CuAu-I ordered In0.5Ga0.5As (P-4m2) ((001) in-plane biaxial strain of +1.6%) was studied in LDA, where its volume equals 25.2 Å³/atom.
Within PBE, VMoN2 (P-3m1) is found to have a D(E) averaged from about 0.2 eV below to about 0.2 eV above E_F of 0.488 states/eV per atom.
Within PBEsol, B2SbP (P-4m2) is found to have a calculated E_g of 0.48 eV.
Within PBE, YbReMnSb2 (P3m1) (under uniaxial strain of -1.5% in the [0001] direction) is found to have a mean lateral strain ε_lat of 0.711 %.
ordered CdS0.5Se0.5 (Pmc21) (67% unlike-species pairs, Pmc21 ordering) was studied in Stillinger-Weber (force field), where its E − E(Pm ordering) equals -1.216 meV/atom.
SiSn (Cm) (-1% uniaxial strain along [010]) was studied in GFN1-xTB (tight binding), where its elastic strain energy equals 0.716 meV/atom and its uniaxial stress (tension positive) equals -0.673 GPa.
rubidium trisulfide (Rb2S3) (Cmc21) ((100) in-plane biaxial strain of -0.5%) was studied in PET-OMat-S (machine-learned potential), where its volume equals 31.9 Å³/atom. When unstrained Rb2S3 (Cmc21) is measured, the volume is 30.28 Å³/atom (diffraction).
Within r2SCAN, LiCoAl2 (Fm-3m) is found to have a volume of 12.3 Å³/atom.
K2NiF4-type dicalcium silicate (I4/mmm) ((110) in-plane biaxial strain of -1%) was studied in PBEsol (remark: doubtful), where its directionally averaged hole effective mass (harmonic mean) equals 1.108 m_0.
SnPbSSe (R3m) was studied in r2SCAN, where its calculated E_g equals 0.18 eV.
SrHfCu2Sb4 (P4mm) (at 2 gigapascals) was studied in PBE, where its calculated E_g equals 0.00 eV.
Within PET-OMAD-S (machine-learned potential), ordered Hf0.25Zr0.5Ti0.25N (Imma) (62% unlike-species pairs, Imma ordering) is found to have a formation energy of -1.93 eV per atom.
GaB2PAs2 (P3m1) was studied in MACE-MPA-0 (machine-learned potential), where its volume equals 15.9 Å³/atom.
Ti2GeO6 (C2) was studied in MACE-MPA-0 (machine-learned potential) (remark: without LO-TO splitting), where its maximum zone-center phonon frequency (no LO-TO splitting) equals 882 1/cm.
Mg14AlSb (P-6m2) was studied in PBE, where its cell parameter a equals 6.397 Å, its c equals 10.14 Å, its density ρ equals 2.258 g/cm3, its average nearest-neighbor distance equals 3.109 Å, its shortest Mg–neighbor distance in the first coordination shell equals 3.085 Å and its maximum first-shell Mg–neighbour separation r_max equals 3.220 Å.
Within r2SCAN, Hf4W2BN (P-3m1) is found to have a D(E) averaged from about 0.2 eV below to about 0.2 eV above E_F of 0.986 states/eV per atom.
Ta2Ru2RhCo3 (C2/m) was studied in MACE-MPA-0 (machine-learned potential), where its formation energy equals -0.23 eV per atom.
Within SevenNet-0 (machine-learned potential), RuTaO4 (P21/c) (remark: without LO-TO splitting) is found to have a maximum zone-center phonon frequency (no LO-TO splitting) of 690 1/cm.
Within SevenNet-0 (machine-learned potential), Ge3Si2C (Imm2) is found to have a volume of 17.7 Å³/atom.
ordered Ba0.5Ca0.5ZrO3 (Cmmm) was studied in PBE, where its volume equals 14.4 Å³/atom.
Within WC, ScRuGe (P-62m) is found to have a D(E) averaged from about 0.2 eV below to about 0.2 eV above E_F of 0.297 states/eV per atom.
Within PBE, GaRu3C (Pm-3m) is found to have a Poisson's ratio (Hill) of 0.285, a longitudinal acoustic velocity (polycrystalline average) of 6.478 km/s, a transverse wave speed c_T in a polycrystalline solid of 3.554 km/s and a Debye temperature from elastic constants of 502.1 K.
Within r2SCAN, CuAu-ordered In0.5Ga0.5Sb is found to have a volume of 32.0 Å³/atom.
Within PBEsol, RhCo (P-6m2) is found to have a formation energy of 0.07 eV per atom.
GaAl5P6 (Cm) (+3% biaxial strain in the (100) plane) was studied in LDA, where its directionally averaged hole effective mass (harmonic mean) equals 0.297 m_0.
Within PBEsol, IrCoAl2 (Fm-3m) is found to have a formation energy of -0.76 eV per atom.
Within PBE+D3(BJ), W3MoSe8 (Pmm2) (+1.5% biaxial strain in the (010) plane, other dimensions held) is found to have a directionally averaged hole effective mass (harmonic mean) of 0.807 m_0, an elastic strain energy of 5.967 meV/atom and a direction-averaged in-plane stress σ_ip (positive for tension) of 3.325 GPa.
Within PBE, an atomically thin sheet of Sc2PCl2I is found to have an ionization potential (IP) of 4.67 eV.
Within LDA, HfSnSSe3 (P3m1) (remark: doubtful: the gap is so narrow that the bands may be inverted) is found to have an electron band mass of 0.38 m_0.
cubic RbBiO3 (using the CsBiO3 cell parameters) was studied in PBE, where its calculated E_g equals 0.00 eV.
NbTaRuCo5 (Pmm2) was studied in LAK, where its D(E) averaged from about 0.2 eV below to about 0.2 eV above E_F equals 0.666 states/eV per atom.
ordered Mg0.5Zn0.5O (P-4m2) ((100) plane strained biaxially by +2.4%, remaining dimensions unchanged) was studied in RPBE, where its elastic strain energy equals 9.885 meV/atom and its direction-averaged in-plane stress σ_ip (positive for tension) equals 5.768 GPa.